First-principles data

Cu6Pd6La in C2/m, no. 12, neutral palladium vacancy defect (site 3 of 3), supercell size: 26 atoms; DFT-r2SCAN; density of states within about 0.4 eV of the Fermi energy: 0.328 states/eV per atom
Ba3Na3AsSb2 in P-62m, no. 189; DFT-PBEsol; orientationally averaged effective hole mass (harmonic average): 0.236 m₀
Ga3In3Sc2N8 in P3m1, no. 156, silicon-for-gallium substitution (site 1 of 3), 1 in every 12 substituted; DFT-r2SCAN; lattice parameter along the a axis: 3.395 angstrom; unit-cell parameter c: 21.91 angstrom; doped-site bond distance d_avg, averaged over the 4 nearest neighbours: 1.833 angstrom; atomic volume change ΔΩ/Ω_0: -0.218 %
Al5As3Sb2 in Cm, no. 8; GW (G0W0@r2SCAN); theoretical max. energy gap near E_F: 1.627 eV; theoretical E_gap (HOMO-LUMO): 1.627 eV
NbGaO4 in C2/m, no. 12; DFT-r2SCAN; lattice parameter along the a axis: 12.49 angstrom; cell parameter along the b axis: 3.794 angstrom; unit-cell parameter c: 6.624 angstrom [experimental value: a = 12.66, b = 3.792, c = 6.615 Å (diffraction, on the paper's own axes)]
Mo2C in R-3m, (11-20) surface, 7.4 Å film; DFT-r2SCAN; theoretical E_gap: 0.0 eV [experimental value: bulk Mo2C (phase not stated): band gap = 0 eV (a metal, no gap)]
Bi2Sr2O2S3 in C2/m, no. 12, antimony-for-sulfur substitution (10-fold site), 1 in every 9 substituted; N12; net spin magnetisation per cell: 0.999 Bohr magnetons; largest on-site spin moment: 0.201 Bohr magnetons
AlGaAs2 (100) in Imm2, no. 44, 9.3 Å slab; DFT-r2SCAN; ⟨d_NN⟩: 2.456 angstrom; film thickness measured between the outermost atomic centers: 9.487 angstrom; shortest interatomic distance: 2.420 angstrom
In2Ag7Au3 in P3m1, no. 156, lead-for-silver substitution (site 1 of 7), 1 in every 28 substituted; PET-MAD-S 1.6 (machine-learned potential); ΔE_sub: 0.4 eV
Cu8Co (001) in I4/mmm, no. 139, 3.6 Å slab; r2SCAN+rVV10 (remark: doubtful: the k-mesh, or the interpolation on it, may be too coarse); WF: 4.7 eV
CaMgCu in Pbcm, In substituting for Mg, 1 in 8; DFT (LDA); density of states within about 0.4 eV of the Fermi energy: 0.515 states/eV per atom
RuCs2Cl6 in Fm-3m, no. 225; DFT-HSE06; magnetic moment per atom: 0.2 Bohr magnetons per atom